[DFT-PBEsol] Ti2NbCN2 [Amm2]: volume = 9.9 A^3/atom
[DFT-PBEsol] Ba2ZrGeO6 [Amm2]: volume = 13.5 A^3/atom
[DFT-PBEsol] alpha-TeO2: volume = 14.7 A^3/atom; vs lab value: volume 14.66 Å³/atom (diffraction)
[DFT-PBEsol] CaMn2Te3 [P-3m1] (remark: not the ground state): volume = 25.4 A^3/atom
[PET-OMat-S (machine-learned potential)] W2MoSi6 [C222]: volume = 13.6 A^3/atom
[rigid-ion Morse (force field)] ZrSiO4 [F-43m], P = 1.5 GPa: volume = 24.0 A^3/atom; vs lab value: ZrSiO4 (I41/amd) at ambient pressure: volume 10.86 Å³/atom (diffraction)
[r2SCAN+D3(BJ)] CdO [Fm-3m]: volume = 13.0 A^3/atom; vs lab value: volume 12.94 Å³/atom (diffraction)
[rev-vdW-DF2] Pb2OTe [P-4m2]: volume = 26.4 A^3/atom
[DFT-PBEsol] Au4GaPb [R3]: volume = 19.5 A^3/atom
[PET-OMat-S (machine-learned potential)] NbTi3O8 [C2/m], under biaxial strain of -2.4% in the (001) plane: volume = 10.9 A^3/atom
[DFT-PBE] NaInO2 [R-3m], at 5 GPa: volume = 12.3 A^3/atom
[DFT-r2SCAN] cinnabar HgTe: volume = 32.7 A^3/atom; vs lab value: HgTe (F-43m): volume 33.85 Å³/atom (diffraction)
[DFT-PBE] LiPdAl2 [Fm-3m]: volume = 14.4 A^3/atom; vs lab value: volume 13.81 Å³/atom (diffraction)
[PET-MAD-S 1.6 (machine-learned potential)] ordered CuIn0.5Ga0.5O2 [P-3m1]: volume = 12.3 A^3/atom
[GFN1-xTB (tight binding)] ordered Sn0.2Si0.8C [I-4m2], under biaxial strain of -3% in the (100) plane: volume = 11.1 A^3/atom
[DFT-PBEsol] ordered Ga0.8Al0.2P0.2As0.8 [Cm], under biaxial strain of +0.75% in the (001) plane: volume = 22.4 A^3/atom